Calculated properties

With PBEsol, at 300 K with vibrations, we obtain for Li₅Te₂Br (space group P3m1) a vibrationally corrected PBEsol equilibrium volume at 300 K of 24.02 Å^3/atom.

Calculations on K2NiF4-type MgK₂F₄ with PBEsol, at 300 K with vibrations yield a vibrationally corrected PBEsol equilibrium volume at 300 K of 15.20 Å^3/atom.

With PBEsol, at 300 K with vibrations, we obtain for the cesium niobium technetium sulfide Cs₂Nb₃Tc₃S₆ (space group Pm) a vibrationally corrected PBEsol equilibrium volume at 300 K of 24.06 Å^3/atom.

Calculations on PbCsBr₂Cl (space group Pnma) with PBEsol, at 300 K with vibrations yield a vibrationally corrected PBEsol equilibrium volume at 300 K of 38.44 Å^3/atom.

Calculations on Li₂LaPd₂ intermetallic (space group I4/mmm) with PBEsol, at 300 K with vibrations yield a vibrationally corrected PBEsol equilibrium volume at 300 K of 19.32 Å^3/atom.

Calculations on ScZr3As4 (space group P4/mmm) with PBEsol, at 300 K with vibrations yield a vibrationally corrected PBEsol equilibrium volume at 300 K of 19.88 Å^3/atom.

Calculations on the yttrium copper silicide YCuSi (space group P6₃/mmc) with PBEsol, at 300 K with vibrations yield a vibrationally corrected PBEsol equilibrium volume at 300 K of 18.18 Å^3/atom. Experiment gives it a volume of 18.49 Å³/atom (diffraction).

Calculations on the rubidium lutetium fluoride RbLuF₄ (space group P2₁/m) with PBEsol, at 300 K with vibrations yield a vibrationally corrected PBEsol equilibrium volume at 300 K of 14.58 Å^3/atom.

With PBEsol, at 300 K with vibrations, we obtain for the strontium lead zirconium sulfide SrPbZr₂S₆ (space group Pmc2₁) a vibrationally corrected PBEsol equilibrium volume at 300 K of 23.12 Å^3/atom.

With PBEsol, at 300 K with vibrations, we obtain for LaPd₂Al₃ intermetallic (space group C2/m) a vibrationally corrected PBEsol equilibrium volume at 300 K of 18.90 Å^3/atom. Experiment gives LaPd2Al3 (P6/mmm) a volume of 18.51 Å³/atom (diffraction).

Calculations on LuIr2B2 (space group Fddd) with PBEsol, at 300 K with vibrations yield a vibrationally corrected PBEsol equilibrium volume at 300 K of 14.18 Å^3/atom.

With PBEsol, at 300 K with vibrations, we obtain for the lutetium zinc zirconium oxide Lu₂ZnZrO₆ (space group Cmc2₁) a vibrationally corrected PBEsol equilibrium volume at 300 K of 12.02 Å^3/atom.

With PBEsol, at 300 K with vibrations, we obtain for CaGeN₂ (space group I4̄2d) a vibrationally corrected PBEsol equilibrium volume at 300 K of 13.16 Å^3/atom.

With PBEsol, at 300 K with vibrations, we obtain for the thorium phosphide ThP₂ (space group Pnma) a vibrationally corrected PBEsol equilibrium volume at 300 K of 21.21 Å^3/atom.

Calculations on the barium zinc bromide BaZnBr₄ (space group P4̄2₁c) with PBEsol, at 300 K with vibrations yield a vibrationally corrected PBEsol equilibrium volume at 300 K of 33.71 Å^3/atom.

Calculations on the thorium nickel iodide Th₂Ni₂I (space group P6₃/mmc) with PBEsol, at 300 K with vibrations yield a vibrationally corrected PBEsol equilibrium volume at 300 K of 24.70 Å^3/atom.